First-principles data

- InScO3 (C2/m), (001) surface, 13.3 Å film: PET-OMat-S (machine-learned potential) surface energy σ 0.71 J/m^2
- BeCdHgSe3 (P3m1), (11-20) surface, 4.1 Å film: DFT-PBEsol surface energy σ 0.17 J/m^2
- ordered In₀.₂₅Al₀.₇₅As₀.₂₅P₀.₂₅Sb₀.₅ (Cm): PBE+D3 hole effective mass (harmonic mean over directions) 0.159 m_e
- IrSi2, (111) film, about 10 Å thick: DFT-PBEsol computed Eg 0.00 eV
- C1 O1 Sc2 (P6̄m2), neutral Sc vacancy (next to 2 C and 3 O), simulation box of 32 atoms: DFT-PBE mean outward relaxation of the nearest neighbours around the defect 0.221 Å, largest host-atom relaxation distance 0.245 Å
- Li15Si4 (I-43d), neutral Li vacancy (12-fold site), 38-atom cell: rSCAN (remark: doubtful) DOS near EF (about ±0.4 eV) 0.298 states/eV per atom
- ordered Hf₀.₅Ti₀.₂₅Zr₀.₂₅O₂ (P4̄2m): DFT-PBEsol atomic volume 10.6 A^3/atom
- trigonal Te (P3221), (10-11) surface, 11.6 Å film: revPBE computed Eg 0.00 eV; vs experimental value: bulk Te (P3221): band gap = 0.33 eV
- Bi1 Ge2 Sb1 Te5(010) (Cm), 6.2-Å-thick slab: DFT-PBE IP 4.61 eV
- Mn2 Nb1 O7 V1 (Cm): r2SCAN+rVV10 electron effective mass 2.32 m_e
- wurtzite ZnTe(101̄0) (P6₃mc), 11.3-Å-thick slab: HSEsol conduction band minimum below the vacuum level 3.43 eV; vs experimental value: ZnTe (cubic, F-43m): electron affinity = 3.53 eV (298 K)
- W(111), 4.6-Å-thick slab: AM05 computed Eg 0.00 eV; vs experimental value: bulk W (Im-3m): band gap = 0 eV (a metal, no gap)
- ordered Sn₀.₃₇₅Si₀.₆₂₅ (R3): DFT (LDA) DOS near EF (about ±0.4 eV) 0.243 states/eV per atom
- rock salt SrSe(110), 13.2-Å-thick slab: rev-vdW-DF2 (remark: doubtful: it includes the strain energy of another functional's geometry) surface energy σ 0.87 J/m^2
- monoclinic HfO₂(010), 10.3-Å-thick slab: DFT-PBE (remark: doubtful: it includes the strain energy of another functional's geometry) surface energy σ 2.55 J/m^2
- ordered Mg₀.₂₅Zn₀.₇₅O (Pm3̄m): SevenNet-0 (machine-learned potential) mixing energy relative to MgO and ZnO in the Fm3̄m structure -10.16 meV atom⁻¹
- Br1 Cl1 H4 Li2 O2 (P2₁/m): SevenNet-0 (machine-learned potential) bulk modulus K 24 GPa
- ordered Hg₀.₈Zn₀.₂Se₀.₂Te₀.₈ (R3m): Stillinger-Weber (force field) atomic volume 31.4 A^3/atom
- ordered PbTe₀.₂₅S₀.₂₅Se₀.₅(100) (I4/mmm), 6.2-Å-thick slab: DFT-PBEsol conduction band minimum below the vacuum level 3.28 eV
- ordered Ga₀.₅Al₀.₅Sb (R3m): hybrid DFT (HSE06) computed Eg 1.23 eV
- C1 Cu3 Hg1 (R3̄m), Pb dopant on a Hg site, on 1 of 7 sublattice sites: DFT-PBEsol DOS near EF (about ±0.4 eV) 0.281 states/eV per atom
- 2H-GaAs(112̄0), 8.1-Å-thick slab: PBE0@PBE IP 5.90 eV; vs experimental value: GaAs (phase not stated): ionisation energy = 5.47 eV (photothreshold)
- FeB-type HfSi(010), 7.5-Å-thick slab: LDA (VWN) (remark: doubtful: it includes the strain energy of another functional's geometry) surface energy σ 2.21 J/m^2
- S (P3₂21), Se at a substitutional site, on 1 of 27 sublattice sites: DFT-PBEsol computed maximum bandgap in the neighbourhood of the Fermi energy 2.334 eV, computed HOMO-LUMO gap 2.334 eV; vs experimental value: undoped S (orthorhombic, Fddd): band gap = 2.6 eV